Computed values

Experiment gives TaCl4 (C2/m) a volume of 24.57 Å³/atom (diffraction).
Task: estimate the optB88-vdW result for tantalum(IV) chloride (C2/m, monoclinic).
Answer: average volume per atom 24.5 A^3/atom